Computed values

We ran DFT (r2SCAN) on WMo3S8 in P-6m2 and found that its calculated smallest direct gap is 1.627 eV.

When ZnSiSe3 in Cm (at 2 GPa) is calculated with rVV10, the hole mass (harmonic mean over directions) is 0.484 m_e.

We ran MACE-MPA-0 (machine-learned potential) on MoIr2B4 (molybdenum iridium boride) in Immm (remark: doubtful: it relaxed to a cell whose proportions differ from the given one's by over 8%) and found that its lowest optical phonon at the zone centre (negative if imaginary) is -102.7 cm⁻¹.

We ran GLLB-SC on ZrWO5 in Pm (+2% biaxial strain in the (001) plane) and found that its calculated smallest direct gap is 2.469 eV.

When TiTa3NbC5 (titanium tantalum niobium carbide) in R3m is calculated with SevenNet-l3i5 (machine-learned potential), the bulk modulus is 293 GPa.

When the Ti-Ta-Co compound TiTa3Co8 in P-4m2 is calculated with PET-OMat-S (machine-learned potential), the volume is 12.5 Å³ per atom.

In experiments on K2NaCrF6 (Fm-3m), the volume is 14.17 Å³/atom (293 K, diffraction). When K2NaCrF6 in Fm-3m is calculated with DFT (PBE), the volume is 14.8 Å³ per atom.

We ran DFT (PBE) on a sheet of SbVSe4 and found that its density of states within about 0.2 eV of the Fermi level is 0.599 states/eV per atom and its largest spin moment on one atom is 0.873 μB.

We ran PBE+D3(BJ) on SnCdS2 (tin cadmium sulfide) in Cm (keeping the SnZnS2 lattice) (remark: doubtful) and found that its static permittivity is 18.8.

When TiS in P63/mmc (+2.25% biaxial strain in the (0001) plane) is calculated with DFT (LDA) (remark: without LO-TO splitting), the top optical phonon is 367 cm⁻¹.

We ran DFT (PBEsol) on B2 CoAl in Pm-3m (at 2.5 GPa) and found that its volume is 11.2 Å³ per atom.

When KAlSiO4 in P31c is calculated with DFT (PBEsol) (remark: doubtful), the hole mass (harmonic mean over directions) is 1.883 m_e.

When Hf4CoIr3Sb4 (hafnium cobalt iridium antimonide) in P-43m (uniaxially strained by -1.5% along [111]) is calculated with DFT (PBEsol), the mean electron mass is 1.80 electron masses.

We ran PET-OMAD-S (machine-learned potential) on Ga3PAs2 in P3m1 and found that its elastic constant C44 is 33.76 GPa, its Poisson's ratio (Hill average) is 0.261, its Vickers hardness (empirical estimate) is 5.851 GPa, its longitudinal speed of sound in a polycrystal is 4.923 km/s, its transverse speed of sound in a polycrystal is 2.798 km/s and its elastic Debye temperature is 331.5 K.

When a sheet of SnHgTeSe (-0.75% uniaxial strain in its plane, at right angles to a shortest lattice vector) is calculated with PET-OMat-S (machine-learned potential), the energy relative to the unstrained cell is 0.342 meV/atom and the uniaxial stress, positive in tension is -0.334 N/m.

We ran PBE+D3 on ZnSiN2 in P3m1 (+2.25% biaxial strain in the (0001) plane) and found that its calculated band gap is 0.49 eV.

When unstrained SiO2 (P3221) is measured, the volume is 13.03 Å³/atom (diffraction). We ran DFT (r2SCAN) on SiO2 in P3_121 (+2.4% isotropic strain within the (0001) plane) and found that its volume is 13.2 Å³ per atom.

We ran DFT (PBE) on LuAl3O6 in R3 and found that its mean electron mass is 0.38 electron masses.

We ran SevenNet-l3i5 (machine-learned potential) on ordered Mg0.6Zn0.4O in R-3m and found that its lowest optical phonon at the zone centre (negative if imaginary) is 90.59 cm⁻¹.

When SbNbBi2Br2 in P-6m2 is calculated with PET-MAD-S 1.6 (machine-learned potential) (remark: doubtful: it includes the strain energy of another functional's geometry), the energy of formation is -0.06 eV per atom.

When LaYO3 in P3m1 (-0.75% uniaxial strain along [0001]) is calculated with SCAN, the energy relative to the unstrained cell is 0.363 meV/atom and the uniaxial stress, positive in tension is -0.801 GPa.

Measurements on AlSb (F-43m) find a volume of 28.86 Å³/atom (diffraction). We ran DFT (PBE) on AlSb in R-3m (remark: doubtful: the k-mesh, or the interpolation on it, may be too coarse) and found that its volume is 23.1 Å³ per atom.

When BeZn3Te4 (beryllium zinc telluride) in R3m is calculated with PBE0, the calculated band gap is 3.23 eV.

We ran DFT (PBEsol) on the Ag-Cu-In compound Ag3CuIn8 in C222 and found that its density of states within about 0.4 eV of the Fermi level is 0.378 states/eV per atom.